DFT results

LaLuP2 (space group P4/mmm) / PET-MAD-S 1.6 (machine-learned potential) / elastic constant C44: 41.73 GPa / Poisson's ratio (Hill average): 0.230 / longitudinal speed of sound in a polycrystal: 4.992 km/s / transverse speed of sound in a polycrystal: 2.955 km/s / elastic Debye temperature: 336.0 K
HfWGe2Si2 (space group P4mm) / PET-OMAD-S (machine-learned potential) / lowest optical phonon at the zone centre (negative if imaginary): 110.8 cm⁻¹
Cs6AgAu3I2 (space group I4mm) / DFT (r2SCAN) / formation energy: -0.79 eV per atom
LaNi2BiC (space group Cmcm) / DFT (r2SCAN) / volume: 18.1 Å³ per atom
Al7As2Sb5 (space group R3m), +2% strain along [11-20], no Poisson relaxation / hybrid DFT (HSE06) / lowest optical phonon at the zone centre (negative if imaginary): 33.72 cm⁻¹
In6Bi2SbTe2Se (space group Cm) / PET-MAD-S 1.6 (machine-learned potential) (remark: doubtful: the cell and its end members may not have kept one structure) / energy of mixing from In6Sb3Te2Se and In6Bi3Te2Se in the C2/m structure: -0.394 meV/atom
CsYS2 (space group P63/mmc) / DD-RSH-CAM / calculated smallest direct gap: 4.486 eV
SrPd2Al3 (space group P6/mmm) / PBEsol+SOC / calculated band gap: 0.00 eV
Cu2ZnPbSe4 (space group I-4), external pressure of 6 GPa / HISS (remark: doubtful) / calculated smallest direct gap: 0.653 eV
IrCoNi2Si2 (space group P4mm) / hybrid DFT (HSE06) (remark: without LO-TO splitting) / highest zone-center phonon: 475 cm⁻¹
Li7O2Cl3 (space group I4/mmm), external pressure of 3 GPa / DD-RSH-CAM / calculated smallest direct gap: 9.035 eV
chalcostibite CuSbS2 (space group Pnma), at 8 GPa / PET-OMat-S (machine-learned potential) / mean lattice thermal conductivity at 300 K: 3.521 W/(m K) / mean lattice thermal conductivity at 300 K with a single isotope of each element: 3.538 W/(m K); vs expt.: CuSbS2 (Pnma) at ambient pressure: thermal conductivity 1.5 W/(m K) (300 K)
Pb4ZnS5 (space group R-3m) / hybrid DFT (HSE06) / volume: 24.3 Å³ per atom
ScRh3B2 (space group P6/mmm), sheared by +3% between the [0001] and [1-100] axes / r2SCAN+SOC / density of states within about 0.2 eV of the Fermi level: 0.393 states/eV per atom / energy relative to the unstrained cell: 3.987 meV/atom / shear stress: 3.389 GPa
BaSr3Co2Pd2N2 (space group Fmmm), (010) biaxial strain, ε = +1% / SCAN+rVV10 / density of states within about 0.2 eV of the Fermi level: 0.399 states/eV per atom
plumbous iodide (space group Pnma) / TASK / calculated smallest direct gap: 3.586 eV; vs expt.: PbI2 (2H, P-3m1): band gap 2.53 eV
perovskite Ti3AlC / PET-MAD-S 1.6 (machine-learned potential) / volume: 14.5 Å³ per atom
Fr3CsCuBr3 (space group Amm2) / DFT (r2SCAN) (remark: doubtful) / hole mass (harmonic mean over directions): 2.107 m_e
tungsten(IV) oxide (space group Fm-3m), (001) biaxial strain, ε = +1% / DFT (r2SCAN) / density of states within about 0.2 eV of the Fermi level: 1.452 states/eV per atom / mean Fermi velocity: 1.868 10⁵ m/s / Drude plasma energy (mean over directions): 4.122 eV / Drude plasma energy (in the basal plane): 3.959 eV / Drude plasma energy (along c): 4.431 eV / resistivity times mean free path, ρλ (mean over directions): 6.250 10⁻¹⁶ Ω m²
CsScMnCl6 (space group P312) / revPBE0 / magnetic moment: 0.56 μB per atom
K2TlAsI6 (space group R3) / MS-PBEl / volume: 46.9 Å³ per atom
KNaTiF6 (space group P312), (10-10) biaxial strain, ε = +2% / evGW0@r2SCAN / calculated band gap: 11.09 eV
YMn2Ga2C (space group P4/mmm), uniaxial strain ε = -2% along [100] / DFT (r2SCAN) / density of states within about 0.2 eV of the Fermi level: 0.363 states/eV per atom / spin polarisation near the Fermi level: 36.30 % / largest spin moment on one atom: 2.849 μB / energy relative to the unstrained cell: 3.978 meV/atom / uniaxial stress, positive in tension: -4.295 GPa
ordered In0.5Ga0.5Se (space group C2/c) / DFT (PBEsol) / lowest optical phonon at the zone centre (negative if imaginary): -35.00 cm⁻¹
ordered Si0.1Ge0.9 (space group I-4m2), uniaxial strain ε = +0.8% along [110] / PET-OMAD-S (machine-learned potential) (remark: without LO-TO splitting) / highest zone-center phonon: 378 cm⁻¹
K2TlI3 (space group Immm) / DD-RSH-CAM / calculated band gap: 5.06 eV
SrPdH6 (space group R-3m), -2.25% uniaxial strain along [0001] / OFR2 / energy relative to the unstrained cell: 1.010 meV/atom / uniaxial stress, positive in tension: -1.270 GPa
SrCaAlTaO6 (space group F-43m) / MACE-MPA-0 (machine-learned potential) / volume: 11.9 Å³ per atom
Y2Zr2GeSi (space group P4mm) / DFT (r2SCAN) / density of states within about 0.2 eV of the Fermi level: 0.718 states/eV per atom / Drude plasma energy (mean over directions): 2.815 eV / Drude plasma energy (along c): 1.800 eV / resistivity times mean free path, ρλ (mean over directions): 20.86 10⁻¹⁶ Ω m² / resistivity times mean free path, ρλ (in the basal plane): 16.51 10⁻¹⁶ Ω m² / resistivity times mean free path, ρλ (along c): 44.03 10⁻¹⁶ Ω m²
TaMoPt4 (space group Pmmm) / HISS / density of states within about 0.2 eV of the Fermi level: 0.378 states/eV per atom
TiW2NbSi4 (space group Pmm2) / DFT (LDA) (remark: doubtful: it includes the strain energy of another functional's geometry) / formation energy: -0.29 eV per atom
CuPN2 (space group I-42d), +2.4% uniaxial strain along [001] / PET-OMat-S (machine-learned potential) / mean lattice thermal conductivity at 300 K: 11.09 W/(m K) / lattice thermal conductivity across the c axis at 300 K: 9.399 W/(m K) / lattice thermal conductivity along the c axis at 300 K: 14.47 W/(m K) / mean lattice thermal conductivity at 300 K with a single isotope of each element: 11.13 W/(m K)